Computed values

lanthanum manganese arsenide LaMnAs [P4/nmm] by DFT (PBEsol) → lattice constant a 3.997 Å, lattice constant c 7.479 Å, density 7.472 g/cm³, mean distance to the nearest neighbour 2.613 Å, shortest distance between two atoms 2.410 Å
zinc mercury telluride ZnHg<sub>5</sub>Te<sub>6</sub> [P1] by DFT (PBEsol) → lattice constant a 4.549 Å, lattice constant b 7.652 Å, lattice constant c 10.93 Å, density 8.680 g/cm³, mean distance to the nearest neighbour 2.709 Å, mean distance from Zn to its 4 nearest neighbours 2.682 Å
Bi1 Sb1 Te3, lead-on-bismuth substitution (Pb<sub>Bi</sub>) in a sheet, 1 out of 4 by DFT (PBEsol) → lattice constant a 4.266 Å, lattice constant b 7.410 Å, height between the outermost atoms 7.464 Å, mean distance from the doped site to its 6 nearest neighbours 3.159 Å, change in area per atom -0.398 %
ordered Ta<sub>0.5</sub>Nb<sub>0.5</sub>C [P-3m1] by DFT (PBE) → lattice constant a 3.169 Å, lattice constant c 15.51 Å
rocksalt gallium arsenide [Fm-3m] by DFT (PBEsol) → lattice constant a 5.302 Å, density 6.445 g/cm³, mean distance to the nearest neighbour 2.651 Å, mean distance from Ga to its 6 nearest neighbours 2.651 Å; vs experimental value: GaAs (zincblende, F-43m): density = 5.36 g/cm³
Li2TaNbO6 [R3], Zn substituting for Li (site 1 of 2), 1 in 8 by r2SCAN meta-GGA → lattice constant a 5.155 Å, lattice constant c 13.87 Å, mean distance from the doped site to its 6 nearest neighbours 2.155 Å, change in volume per atom 1.030 %
kesterite CZTS, indium-on-tin substitution (In<sub>Sn</sub>), 1 out of 4 by DFT (PBEsol) → lattice constant a 5.362 Å, lattice constant c 10.81 Å, mean distance from the doped site to its 4 nearest neighbours 2.465 Å, change in volume per atom -0.073 %
rutile-type tungsten dioxide by DFT (PBEsol) → lattice constant a 4.965 Å, lattice constant c 2.679 Å, density 10.86 g/cm³, mean distance to the nearest neighbour 1.969 Å, shortest distance between two atoms 1.969 Å; vs experimental value: WO2 (MoO2 type, monoclinic, P21/c): density = 10.82 g/cm³ (X-ray)
Pt-In-Ga compound PtInGa [F-43m], lead-on-gallium substitution (Pb<sub>Ga</sub>), 1 out of 8 by DFT (PBE) → lattice constant a 6.330 Å, mean distance from the doped site to its 4 nearest neighbours 2.834 Å, change in volume per atom 2.981 %
4H-zinc sulfide by r2SCAN meta-GGA → lattice constant a 3.809 Å, lattice constant c 12.47 Å; vs experimental value: a = 3.82, c = 12.48 Å (4H)
sodium aluminum germanide NaAlGe [P4/nmm], hafnium-on-sodium substitution (Hf<sub>Na</sub>), 12.5% Hf doping by DFT (PBEsol) → lattice constant a 4.166 Å, lattice constant c 7.276 Å, mean distance from the doped site to its 13 nearest neighbours 3.244 Å, change in volume per atom -0.569 %
baddeleyite-type titanium dioxide [P2<sub>1</sub>/c], zirconium-on-titanium substitution (Zr<sub>Ti</sub>), 1 out of 8 by DFT (PBEsol) → lattice constant a 4.832 Å, lattice constant b 4.912 Å, lattice constant c 5.056 Å, mean distance from the doped site to its 7 nearest neighbours 2.107 Å, change in volume per atom 3.043 %
CsCl-type PdAl by DFT (PBEsol) → lattice constant a 3.044 Å, density 7.853 g/cm³, mean distance to the nearest neighbour 2.636 Å, shortest distance between two atoms 2.636 Å; vs experimental value: a = 3.046 Å (CsCl type (B2), high-temperature form, X-ray diffraction), density = 7.812 g/cm³ (cubic, phase stable above 1128 K, X-ray)
S2 Se2 Ta1 W1 [P3m1], phosphorus-on-selenium substitution (P<sub>Se</sub>) (next to 3 Ta), 1 out of 8 by PBE+D3(BJ) → lattice constant a 3.284 Å, lattice constant c 12.31 Å, mean distance from the doped site to its 3 nearest neighbours 2.454 Å, change in volume per atom -0.719 %
strontium lead hafnium oxide SrPbHf<sub>2</sub>O<sub>6</sub> [I-42m], scandium-on-hafnium substitution (Sc<sub>Hf</sub>), 1 out of 8 by DFT (PBEsol) → lattice constant a 5.721 Å, lattice constant c 8.276 Å, mean distance from the doped site to its 6 nearest neighbours 2.090 Å, change in volume per atom -0.550 %
half-Heusler ScPdSb by r2SCAN meta-GGA → lattice constant a 6.342 Å
Mg3 S2 Se4 Zn3 [P-4m2], iron-on-zinc substitution (Fe<sub>Zn</sub>) (next to 2 S and 2 Se), 16.7% Fe doping by DFT (PBEsol) → lattice constant a 4.018 Å, lattice constant c 17.08 Å, mean distance from the doped site to its 4 nearest neighbours 2.366 Å, change in volume per atom -0.300 %
InAlN2 [P3m1], O substituting for N (next to 1 Al and 3 In), under +1% of biaxial strain in the (0001) plane (on the ordered crystal's own axes), 12.5% O by DFT (PBEsol) → lattice constant a 3.340 Å, lattice constant c 5.472 Å, mean distance from the doped site to its 4 nearest neighbours 2.089 Å, change in volume per atom 1.198 %
Ti-Mn-Os compound Ti<sub>2</sub>MnOs [Fm-3m] by DFT (PBE) → lattice constant a 6.094 Å
ordered GeS<sub>0.5</sub>Se<sub>0.5</sub> [Pmn2<sub>1</sub>] by rev-vdW-DF2 → lattice constant a 3.786 Å, lattice constant b 10.77 Å, lattice constant c 4.353 Å
Ta-Zn compound Ta<sub>4</sub>Zn<sub>5</sub> [I4/mmm], silver-on-zinc substitution (Ag<sub>Zn</sub>) (12-fold site), 6.67% Ag doping by DFT (PBE) → lattice constant a 9.268 Å, lattice constant c 3.463 Å, mean distance from the doped site to its 12 nearest neighbours 2.926 Å, change in volume per atom 0.763 %
hcp Ir [P63/mmc] by r2SCAN meta-GGA → lattice constant a 2.736 Å, lattice constant c 4.430 Å, density 22.23 g/cm³, mean distance to the nearest neighbour 2.721 Å, shortest distance between two atoms 2.721 Å; vs experimental value: Ir (fcc, Fm-3m): density = 22.5 g/cm³ (293 K)
Zn6S5Se [P3m1], P substituting for S (site 1 of 5), 20% P by DFT (PBEsol) → lattice constant a 3.783 Å, lattice constant c 19.08 Å, mean distance from the doped site to its 4 nearest neighbours 2.359 Å, change in volume per atom 0.072 %
rocksalt hafnium carbide [Fm-3m], niobium-on-hafnium substitution (Nb<sub>Hf</sub>), 6.25% Nb doping by DFT-LDA → lattice constant a 4.568 Å, mean distance from the doped site to its 6 nearest neighbours 2.254 Å, change in volume per atom -0.670 %
Ge1 Si2 [C2/m], biaxially strained by -3% in the (001) plane ({311} in cubic notation) by DFT (PBEsol) → lattice constant a 12.54 Å, lattice constant b 3.791 Å, lattice constant c 5.599 Å
ordered SbAsSe<sub>1.5</sub>Te<sub>1.5</sub> [Cm], phosphorus-on-selenium substitution (P<sub>Se</sub>) (site 1 of 3), 1 out of 9 by PBE+D3(BJ) → lattice constant a 6.888 Å, lattice constant b 4.011 Å, lattice constant c 19.14 Å, mean distance from the doped site to its 6 nearest neighbours 2.752 Å, change in volume per atom -1.452 %
ilmenite-type zinc metatitanate [R-3] by r2SCAN meta-GGA → lattice constant a 5.082 Å, lattice constant c 13.89 Å, density 5.172 g/cm³, mean distance to the nearest neighbour 1.908 Å, mean distance from Zn to its 6 nearest neighbours 2.128 Å; vs experimental value: a = 5.077, c = 13.92 Å (ecandrewsite (ilmenite type), powder), density = 5.12 g/cm³ (298 K)
Hf1 N8 Si5 [I-4] by r2SCAN meta-GGA → lattice constant a 6.661 Å, lattice constant c 6.584 Å
MnCoSi [Pnma] by DFT-LDA → lattice constant a 5.495 Å, lattice constant b 3.551 Å, lattice constant c 6.676 Å, density 7.240 g/cm³, mean distance to the nearest neighbour 2.269 Å, mean distance from Co to its 4 nearest neighbours 2.213 Å; vs experimental value: a = 5.819, b = 3.691, c = 6.853 Å (diffraction, on the paper's own axes)
ruthenium iridium silicide RuIrSi<sub>4</sub> [R-3m] by DFT (PBE) → lattice constant a 4.030 Å, lattice constant c 19.77 Å, density 7.266 g/cm³, mean distance to the nearest neighbour 2.459 Å, shortest distance between two atoms 2.451 Å
cobalt nickel silicide Co<sub>2</sub>NiSi<sub>6</sub> [I4/mmm] by DFT (PBE) → lattice constant a 3.800 Å, lattice constant c 16.13 Å
ordered WSe<sub>1.5</sub>S<sub>0.5</sub> [Cm] by PBE+D3(BJ) → lattice constant a 25.90 Å, lattice constant b 3.246 Å, lattice constant c 5.617 Å, density 9.170 g/cm³, mean distance to the nearest neighbour 2.470 Å, β of the conventional cell 102.4 °